BaIn₂O₄ (space group P2₁/m, No. 11), +1.6% (100) biaxial strain, out-of-plane dimension fixed
functional: r2SCAN meta-GGA
theoretical lowest direct band-gap energy E_dir: 2.675 eV
experiment: unstrained BaIn2O4 (monoclinic, P21/c): band gap = 2.8 eV (powder, diffuse reflectance)

Ga₂STe₂ (space group Imm2, No. 44), (100) plane strained biaxially by +0.75%
functional: HSE06 hybrid DFT
theoretical lowest direct band-gap energy E_dir: 2.398 eV
energy relative to the unstrained structure: 0.503 meV per atom
direction-averaged in-plane stress σ_ip (positive for tension): 0.482 GPa

BaAg₂SnSSe₃ (space group Cm, No. 8)
functional: HSE06 hybrid DFT
theoretical lowest direct band-gap energy E_dir: 1.738 eV

SnPb₂STe₂ (space group P-3m1, No. 164)
functional: mBEEF
theoretical lowest direct band-gap energy E_dir: 0.569 eV

ordered In₀.₆₂₅Ga₀.₃₇₅Se (space group P3m1, No. 156), +2% axial strain along [11-20] at fixed cross-section
functional: HSE06@PBE
theoretical lowest direct band-gap energy E_dir: 0.929 eV

Cu₄ZnCdSi₂S₄Se₄ (space group P1, No. 1), +1% strain applied along the [010] axis
functional: N12-SX
theoretical lowest direct band-gap energy E_dir: 2.038 eV

In₃Ga₅Sb₅As₃ (space group Pmm2, No. 25)
functional: HSE06 hybrid DFT
theoretical lowest direct band-gap energy E_dir: 0.336 eV

IrInS4 (space group P2/m)
functional: PBE0
theoretical lowest direct band-gap energy E_dir: 2.567 eV